According to rev-vdW-DF2, WPCl in P-6m2 has a theoretical VBM–CBM gap of 0.0 eV. At the DFT-LDA level, TaSbO5 in Amm2 shows a theoretical VBM–CBM gap of 0.9 eV. According to AM05, Al1 Cu1 O4 Si1 in I212121, #24 (pressure: 3 GPa) has a theoretical VBM–CBM gap of 1.2 eV. At the DFT-LDA level, Be1 Se1 Te1 Zn1 in Pmm2, #25 (+3.6% (100) biaxial strain) shows a theoretical VBM–CBM gap of 0.9 eV. At the GGA-PBE level, Be2 Cd2 Se3 Te1 in Pmm2, #25 shows a theoretical VBM–CBM gap of 0.8 eV. At the B3LYP level, CdPbTe2 in P3m1 (on the lattice of CdHgTe2) shows a theoretical VBM–CBM gap of 0.7 eV. At the GFN1-xTB (tight binding) level, HfTi3O8 in P2 shows a theoretical VBM–CBM gap of 1.8 eV. According to PBE0@PBE, Mg4 O8 Si1 Sn1 in F-43m, #216 (biaxially strained by +3% in the (001) plane, cell otherwise fixed) has a theoretical VBM–CBM gap of 5.0 eV. When LaAlO3 (amorphous) is measured, the band gap is 5.6 eV. At the HSE06@PBE level, cubic LaAlO3 shows a theoretical VBM–CBM gap of 5.2 eV. At the B3LYP level, Al1 As3 In2 in P3m1, #156 shows a theoretical VBM–CBM gap of 1.4 eV. At the GGA-PBE level, Pt3Ni3Si2 in Pmmm shows a theoretical VBM–CBM gap of 0.0 eV. According to GGA-PBEsol, RuPtGeSi in Pmn21 has a theoretical VBM–CBM gap of 0.0 eV. At the GGA-PBE level, Cd2HgS2Se in P3m1 (at 2 GPa) shows a theoretical VBM–CBM gap of 0.2 eV. At the DFT-LDA level, Se7 Te1 Zn8 in R3m, #160 (-1.5% uniaxial deformation along [0001]) shows a theoretical VBM–CBM gap of 0.5 eV. When unstrained SiC (4H, P63mc) is measured, the band gap is 3.3 eV (indirect). At the HSE06@PBE level, 4H-SiC in P63mc (-1.2% biaxial strain in the (0001) plane) shows a theoretical VBM–CBM gap of 3.1 eV. In the lab, unstrained Si3N4 (P31c) shows an optical gap of 5.6 eV (powder, diffuse reflectance edge). According to HSE06@PBE, α-Si3N4 (+4.5% shear deformation between [1-100] and [0001]) has a theoretical VBM–CBM gap of 6.0 eV. At the PBE+D3(BJ) level, Mo2 S3 Te1 in P-6m2, #187 (biaxially strained by +2% in the (0001) plane, cell otherwise fixed) shows a theoretical VBM–CBM gap of 0.0 eV. Experiment gives Hf1 O4 Ti1 (orthorhombic, Pbcn) an optical gap of 3.42 eV (film, annealed, indirect allowed transition, XPS Hf:Ti 0.38:0.62, optical absorption). At the GGA-PBE level, Hf1 O4 Ti1 in Pmmn, #59 (pressure: 5 GPa) shows a theoretical VBM–CBM gap of 2.3 eV. Measurements on Ba0.5Sr0.5TiO3 (alloy, Pm-3m) find an optical gap of 3.05 eV (film, spin-coated at 5500 rpm on Si, annealed at 850 C, Tauc plot from reflectance). According to HSE, Ba1 O6 Sr1 Ti2 in Amm2, #38 has a theoretical VBM–CBM gap of 3.3 eV. At the PW91 level, Ge2 Si1 Sn1 in C2/m, #12 shows a theoretical VBM–CBM gap of 0.0 eV. According to GGA-PBEsol, Ba1 O2 Sn1 in R3m, #160 has a theoretical VBM–CBM gap of 1.7 eV. According to PBE0@PBE, Ge1 O8 Si1 Zr2 in P-4m2, #115 (+3% (100) biaxial strain) has a theoretical VBM–CBM gap of 6.9 eV. According to PBE+D3(BJ), Nb1 S2 Se2 Ta1 in P3m1, #156 (+1.5% (0001) biaxial strain) has a theoretical VBM–CBM gap of 0.0 eV. According to PBE+D3(BJ), Cd3 Mg1 O4 in P3m1, #156 has a theoretical VBM–CBM gap of 0.2 eV.